First-principles data

With DD-r2SCANH, we obtain for Hf2ZrTiO8 (C2/m) (+1.5% biaxial strain in the (001) plane) a computed energy band gap of 4.53 eV.
Calculations on HfAu4 (I4/mmm) with SevenNet-l3i5 (machine-learned potential) yield a wavenumber of the lowest-lying optical phonon at the Brillouin zone centre (negative if imaginary) of 46.37 cm-1.
Calculations on C10H18Br2N4S2Sn (P-1) (at a pressure of 1 GPa) with r2SCAN+D3(BJ) yield a computed energy band gap of 3.79 eV.
With DFT (PBEsol), we obtain for Sc6CoNi (Pmmm) (-2.4% uniaxial deformation along [010]) a unit cell dimension a of 3.158 Å, a unit-cell parameter b of 6.166 Å, a c lattice constant of 7.942 Å, a ρ of 4.159 g/cc, an average nearest-neighbor distance of 2.767 Å and a minimum distance from Sc to its nearest neighbors of 2.658 Å.
Calculations on Lu4CGa2 (I4/mmm) with r2SCAN meta-GGA yield a compression modulus of 76 GPa.
Calculations on TiSe3 (titanium triselenide) (Cmcm) with GFN1-xTB (tight binding) yield an average volume per atom of 18.7 Å³/atom.
Calculations on MgGaAlSe2TeS (P1) (P1 ordering, 50% unlike pairs) with mBEEF (remark: doubtful: it includes the strain energy of another functional's geometry) yield a formation enthalpy of -0.93 eV per atom.
With r2SCAN meta-GGA, we obtain for Sr2OsBiO6 (R-3) a formation enthalpy of -2.04 eV per atom.
With r2SCAN+D3(BJ), we obtain for 1T-Nb2CS2 (P-3m1) (at 1 GPa) a relative change in volume ΔV/V0 of -1.408 %.
With DFT-LDA, we obtain for CI3F3Si (C2/m) a computed smallest direct gap of 2.470 eV.
With PET-MAD-S 1.6 (machine-learned potential), we obtain for PbTiSe3 (Pm-3m) an average volume per atom of 24.8 Å³/atom.
Calculations on Ca4O2TeSe (Amm2) with MACE-MPA-0 (machine-learned potential) yield a formation enthalpy of -2.34 eV per atom.
Calculations on Zr4Co3NiSi4 (I-42m) with PBEsol+DMFT yield a maximum dynamically screened moment of a d shell in the paramagnetic state of 0.363 μB, a highest instantaneous on-site magnetic moment of the d electrons of 1.419 μB and a m*/m_band of 1.250.
Calculations on VMo2 (P21/m) with PET-OMat-S (machine-learned potential) yield a formation enthalpy of -0.08 eV per atom.
Calculations on BeHgZn2Te4 (R3m) with PET-OMAD-S (machine-learned potential) yield a formation enthalpy of -0.28 eV per atom.
Calculations on tetragonal TiRh (-1.5% uniaxial deformation along [001]) with HSE06 hybrid DFT yield a mean Fermi speed of 5.523 10⁵ m/s.
With DFT-LDA, we obtain for MoAg4 (I4/m) (remark: doubtful: it includes the strain energy of another functional's geometry) a formation enthalpy of 0.58 eV per atom.
Calculations on SnCdSeTe (P63mc) (lattice parameters set to SnZnSeTe values) with HSE06 hybrid DFT yield a computed energy band gap of 0.75 eV.
With PBEsol+DMFT, we obtain for FeCo3Pd (P1) (Cm atomic arrangement) a maximum dynamically screened moment of a d shell in the paramagnetic state of 2.097 μB and a highest instantaneous on-site magnetic moment of the d electrons of 2.535 μB.
With SOGGA, we obtain for CdSiO3 (cadmium metasilicate) (Pmma) an electron effective mass of 0.36 m_0.
With DFT (PBEsol), we obtain for ZrIrCo4 (F-43m) (+1% uniaxial strain along [001]) an average volume per atom of 12.5 Å³/atom.
Calculations on Sr3NiO4 (R-3c) with HSE06 hybrid DFT yield a largest on-site spin moment of 1.482 μB.
Calculations on NbV5C2As2 (Amm2) with r2SCAN meta-GGA yield an average volume per atom of 12.4 Å³/atom.
With PET-OMAD-S (machine-learned potential), we obtain for MgGa2GeN4 (Pmm2) a formation enthalpy of -0.58 eV per atom.
Calculations on orthorhombic mercuric oxide (under biaxial strain of -0.8% in the (010) plane) with PET-OMat-S+D3(BJ) (machine-learned potential) yield an average volume per atom of 16.8 Å³/atom. In experiments on unstrained HgO (Pnma), the volume is 16.07 Å³/atom (diffraction).
With OFR2, we obtain for HfMnRhFe (F-43m) an average volume per atom of 14.2 Å³/atom.
Calculations on GeSn2S4Se2 (C2/m) with r2SCAN+D3(BJ) (remark: doubtful) yield an electron effective mass of 0.45 m_0.
Calculations on C12H6Se6 (C2/c) with vdW-DF3-opt1 (remark: doubtful) yield a hole effective mass mh* harmonically averaged over directions of 3.613 m_0.
Calculations on NbTiSn2Se8 (C2/m) with HSE06 hybrid DFT yield an average DOS within approximately ±0.4 eV of the Fermi level of 0.263 states/eV per atom.
With DFT-LDA, we obtain for ScCo2Sn (P4/mmm) (P4/mmm order with 33% unlike pairs) (remark: doubtful) a total magnetic moment per atom of 0.00 Bohr magnetons per atom. In the lab, ScCo2Sn (Fm-3m) shows a saturation moment per atom of 0.255 μB (at 4.2 or 5 K).
Calculations on La4PdO7 (C2/m) with r2SCAN meta-GGA yield a computed energy band gap of 0.74 eV.
With DFT-LDA, we obtain for CeIr3B (Pm-3m) (remark: doubtful: the average over energy may be far from the value at the Fermi level itself, and can even change the other way) an average DOS within approximately ±0.2 eV of the Fermi level of 2.469 states/eV per atom.